[r²SCAN+rVV10] pyrite-type RhSe2 (Pa-3): V/N = 18.2 Å^3/atom; vs experimental value: volume 17.84 Å³/atom (diffraction)
[r²SCAN+D4] monoclinic GaTe (C2/m): V/N = 30.7 Å^3/atom; vs experimental value: volume 29.94 Å³/atom (diffraction)